Computed values

compound & symmetry & case & theory & result & measured \\
\hline
Pb$_4$Sb$_6$S$_{13}$ & P1, #1 & at a pressure of 1.5 GPa & r2SCAN+rVV10+SOC & calculated direct gap E$_g$,dir 1.065 eV & - \\
C$_{10}$F$_{22}$ & P$\bar{1}$, #2 & - & HISS & calculated direct gap E$_g$,dir 8.585 eV & - \\
Rb$_2$HCl & P4/mmm, #123 & - & OFR2 & calculated direct gap E$_g$,dir 3.692 eV & - \\
SrZrTi$_2$O$_7$ & C2, #5 & lattice fixed to that of CaZrTi$_2$O$_7$ & B1WC & calculated direct gap E$_g$,dir 5.365 eV & - \\
C$_2$H$_8$IN & C2/m, #12 & at a pressure of 4.5 GPa & rVV10 & calculated direct gap E$_g$,dir 4.500 eV & - \\
POFCl$_2$ & P2$_1$/c, #14 & - & HSE06+D3(BJ) & calculated direct gap E$_g$,dir 7.090 eV & - \\
BaAl$_2$SnO$_6$ & P4/mmm, #123 & at a pressure of 8 GPa & HSE06 & calculated direct gap E$_g$,dir 1.068 eV & - \\
ordered MgTe$_{0.75}$S$_{0.25}$ & Amm2, #38 & - & PBEsol & calculated direct gap E$_g$,dir 1.616 eV & - \\
LiS & P6$_3$/mmc, #194 & - & HSE06 & calculated direct gap E$_g$,dir 2.237 eV & - \\
SnH8 & I-4m2 & at 1 GPa & HSE06+D3 & calculated direct gap E$_g$,dir 6.582 eV; harmonic average of the effective mass of holes over crystal directions 1.717 m₀ & - \\
He & Fm$\bar{3}$m, #225 & at a pressure of 4.5 GPa & optB86b-vdW & calculated direct gap E$_g$,dir 19.25 eV & - \\
C6H18AlCl3N2 & Pnma & -1% uniaxial strain along [100] & B1WC & calculated direct gap E$_g$,dir 7.380 eV & - \\
KH$_3$NBr & P2$_1$, #4 & - & DD-PBE0 & calculated direct gap E$_g$,dir 7.750 eV & - \\
beta-GaSe & P6$_3$/mmc, #194 & +2% uniaxial deformation along [11$\bar{2}$0] & rev-vdW-DF2 & calculated direct gap E$_g$,dir 0.532 eV & unstrained GaSe (P63/mmc): smallest direct gap = 1.97 eV (powder, diffuse reflectance) \\
Ac$_2$Lu$_4$O$_8$IBr & I4/mmm, #139 & - & HSE06 & calculated direct gap E$_g$,dir 3.081 eV & - \\
ordered Sn$_{0.5}$Ge$_{0.5}$S$_2$ & P$\bar{4}$2c, #112 & - & HSE06 & calculated direct gap E$_g$,dir 2.339 eV & - \\
Sr$_2$LaTaO$_6$ & R$\bar{3}$, #148 & lattice fixed to that of Ba$_2$LaTaO$_6$ & HSE06 & calculated direct gap E$_g$,dir 5.410 eV; modulus of rigidity (Hill average) 54.02 GPa; E$_{VRH}$ 137.3 GPa; elastic stiffness c11 185.8 GPa; elastic stiffness c12 73.21 GPa; elastic stiffness c13 51.53 GPa & - \\
Cs$_2$BaPb$_2$Te$_4$ & C2/m, #12 & - & HSE12 & calculated direct gap E$_g$,dir 1.603 eV & - \\
Y$_2$ScBiS$_6$ & C2/m, #12 & - & HSE06 & calculated direct gap E$_g$,dir 1.497 eV & - \\
MgO & Pm$\bar{3}$m, #221 & at a pressure of 12 GPa & HSE06 & calculated direct gap E$_g$,dir 6.147 eV; harmonic average of the effective mass of holes over crystal directions 1.019 m₀ & MgO (rock salt, Fm-3m) at ambient pressure: band gap = 7.83 eV \\
Mg2Hg3SeSTe3 & C2221 & on the lattice of Mg2Cd3SeSTe3 & r²SCAN & calculated direct gap E$_g$,dir 0.660 eV & - \\
SrY2Cl8 & P4/mmm & - & LDA & calculated direct gap E$_g$,dir 2.996 eV & - \\
LaPtSbO$_6$ & P312, #149 & - & B3LYP & calculated direct gap E$_g$,dir 4.603 eV & - \\
Sr2LuBiO6 & C2/m & - & HSE06 & calculated direct gap E$_g$,dir 3.703 eV & - \\